First-principles data

DFT-HSE06 gives orthorhombic HfWZr2C4 (hafnium tungsten zirconium carbide) (Pmmm) a volume of 11.9 Å³ per atom.

DFT-r2SCAN gives CsRbCdZrO4 (I-4) a volume of 21.3 Å³ per atom.

DFT (LDA) gives cubic Ba-Cd compound BaCd2 (Fd-3m) (lattice parameters set to BaIn2 values) a density of states within about 0.2 eV of the Fermi level of 0.994 states/eV per atom.

DFT-PBEsol gives Be3Hg2Se3Te2 (Cm) a mean electron mass of 0.12 electron masses.

GFN1-xTB (tight binding) gives In2Al5As7 (R3m) a volume of 22.9 Å³ per atom.

DFT (LDA) predicts that cubic Zr-V-W compound ZrV4W (F-43m) has a density of states within about 0.2 eV of the Fermi level of 1.382 states/eV per atom.

DFT-r2SCAN predicts that monoclinic CsBe2Cl5 (cesium beryllium chloride) (C2) has a mean electronic relative permittivity of 2.603 and a long-wavelength refractive index (mean over directions) of 1.613.

DFT-PBEsol gives orthorhombic gallium oxide (Ga2O3) (Pnma) (lattice parameters set to Sc2O3 values) (remark: doubtful) a long-wavelength refractive index (mean over directions) of 2.248. As measured, unstrained Ga2O3 (β, C2/m) has a refractive index of 1.95 (at 800 nm, approximate, anisotropy very small).

N12 predicts that Sc4Zn3CdSn4 (Imm2) has an energy of formation of -0.47 eV per atom.

vdW-DF predicts that orthorhombic Sr-Ag-Mg compound Sr2AgMg (Amm2) has a density of states within about 0.2 eV of the Fermi level of 0.692 states/eV per atom and a mean Fermi velocity of 4.454 10⁵ m/s.

optB86b-vdW gives monoclinic AgIn4Sb (silver indium antimonide) (C2/m) a calculated band gap of 0.00 eV.

DFT-HSE06 gives VMnFeSn (F-43m) (remark: without LO-TO splitting) a top optical phonon of 312 cm⁻¹.

DFT-PBEsol gives wurtzite cadmium telluride (-1% [0001] uniaxial strain) (remark: without LO-TO splitting) a top optical phonon of 147 cm⁻¹. Measurements on unstrained CdTe (F-43m) find a highest zone-centre phonon of 141 cm⁻¹ (Raman scattering).

DFT-PBEsol gives tetragonal BeZnSi2P4 (I-4) a lattice constant a of 5.218 Å, a lattice constant c of 10.32 Å, a density of 3.006 g/cm³, a mean distance to the nearest neighbour of 2.215 Å and a mean distance from P to its 4 nearest neighbours of 2.253 Å.

MACE-MPA-0 (machine-learned potential) gives monoclinic MgCdCuInSe4 (Cm) a volume of 27.0 Å³ per atom.

DFT (LDA) predicts that NiIn2 (I4/mcm) has a density of states within about 0.4 eV of the Fermi level of 0.471 states/eV per atom.